First-principles data

Task: estimate the MS2 result for RuLiGa₂ (Fm3̄m, #225).
Answer: volume per atom 13.5 Å³ per atom
In experiments on it, the volume is 14.03 Å³/atom (diffraction).

Q: What does GW (G0W0 from PBE) give for LiNaClBr (R3m, #160)?
A: The calculated band gap is 7.00 eV.

Q: What does vdW-DF-C09 give for AlN (aluminum nitride) (P6̄m2, #187)?
A: The min. optical phonon freq. at Γ (imag. as negative) is -323.8 cm⁻¹.

Q: What does PBE give for Ni₂PCl (P4̄m2, #115) (biaxially strained by +3% in the (001) plane)?
A: The lattice parameter a is 3.202 Å, the cell parameter along the c axis is 6.455 Å, the density ρ is 4.611 g/cc, the mean NN distance is 2.225 Å, the min. Cl–1NN distance is 2.376 Å and the d_max from Cl to its first coordination shell is 2.376 Å.

Q: What does PBE+D3(BJ) give for Nb₂WMoSe₈ (Imm2, #44)?
A: The E_f is -0.72 eV per atom.

Q: What does r2SCAN give for ordered In₀.₅Ga₀.₅N (Pna2₁, #33)?
A: The volume per atom is 13.4 Å³ per atom.

Task: estimate the r2SCAN result for a sheet of GeBi2Te4 (+3% biaxial strain in its plane) (remark: without LO-TO splitting).
Answer: highest phonon wavenumber at q = 0 (without LO–TO splitting) 143 cm⁻¹

Task: estimate the PBE result for RuCoPtSi6 (Imm2) (remark: doubtful).
Answer: volume per atom 14.7 Å³ per atom

Task: estimate the PET-MAD-S 1.6 (machine-learned potential) result for Zn₃S₂Se (Cm, #8) (-2.4% strain applied along the [100] axis).
Answer: volume per atom 20.4 Å³ per atom

Q: What does MACE-MPA-0 (machine-learned potential) give for rock-salt niobium nitride?
A: The G_H is 63.73 GPa, the VRH-averaged elastic modulus E is 179.8 GPa, the elastic constant C11 is 635.2 GPa, the elastic constant C12 is 184.8 GPa, the elastic constant C44 is 17.09 GPa and the Voigt-Reuss-Hill Poisson ratio ν_VRH is 0.410.
When NbN (Fm-3m) is measured, the shear modulus is 165 GPa (Voigt average of elastic constants measured by neutron scattering), the Young's modulus is 360 GPa (cubic, 298 K), the C11 is 608 GPa (295 K, neutron scattering), the C12 is 134 GPa (295 K, neutron scattering), the C44 is 117 GPa (295 K, neutron scattering) and the Poisson's ratio is 0.26 (sound velocity).

Task: estimate the HSE06 result for Mn₂PCl (P6̄m2, #187) (in the unit cell of Mn₂AsCl).
Answer: calculated minimum direct energy gap 2.348 eV and highest spin moment of any atom 4.264 μB

Task: estimate the MACE-MPA-0 (machine-learned potential) result for YScAlN₃ (C2/m, #12) (+2.4% strain applied along the [001] axis).
Answer: volume per atom 11.7 Å³ per atom

Q: What does PBE give for TaNbAsP (Pmm2, #25) (+1.6% [010] uniaxial strain, lateral dimensions fixed)?
A: The DOS near E_F (about ±0.2 eV) is 0.150 states/eV per atom.

Task: estimate the LDA result for Hg₂AsI (R3m, #160).
Answer: DOS near E_F (about ±0.2 eV) 0.098 states/eV per atom

Task: estimate the PBE result for orthorhombic tridymite (silica) (C222₁, #20) (sheared by +3.38% between the [001] and [010] axes).
Answer: mean NN distance 1.631 Å, min. O–1NN distance 1.625 Å and d_max from O to its first coordination shell 1.638 Å

Q: What does PBE give for HfSnO4 (P2/c)?
A: The hole effective mass (harmonic mean over directions) is 2.126 m0.

Task: estimate the LDA result for Zn₂GeHfO₆ (R3, #146) (remark: doubtful: it includes the strain energy of another functional's geometry).
Answer: E_f -2.36 eV per atom

Q: What does PBEsol give for ordered Sc₀.₅In₀.₅N (R3̄m, #166) (biaxially strained by +0.75% in the (0001) plane)?
A: The strain energy is 1.688 meV/atom and the average in-plane stress (σ_xx + σ_yy)/2 (tensile > 0) is 3.213 GPa.

Task: estimate the PBEsol result for HfZn (Pm3̄m, #221).
Answer: lattice parameter a 3.255 Å, density ρ 11.75 g/cc and mean NN distance 2.819 Å

Task: estimate the GFN1-xTB (tight binding) result for Si₅C₃Ge₂ (I4̄m2, #119) (biaxially strained by -0.8% in the (001) plane).
Answer: volume per atom 15.0 Å³ per atom

Q: What does MACE-MPA-0 (machine-learned potential) give for GaAl₂P₃ (I4̄m2, #119) (biaxially strained by -1% in the (100) plane)?
A: The strain energy is 2.280 meV/atom and the average in-plane stress (σ_xx + σ_yy)/2 (tensile > 0) is -1.764 GPa.

Q: What does PBE give for HfV3Si3Ge (Pm)?
A: The calculated band gap is 0.00 eV.

Q: What does PET-OMat-S+D3(BJ) (machine-learned potential) give for Cs₆ZnSnSe₆ (Cm, #8) (remark: without LO-TO splitting)?
A: The highest phonon wavenumber at q = 0 (without LO–TO splitting) is 237 cm⁻¹.

Task: estimate the PET-OMAD-S (machine-learned potential) result for ordered Si₀.₅Ge₀.₅ (R3̄m, #166).
Answer: volume per atom 21.2 Å³ per atom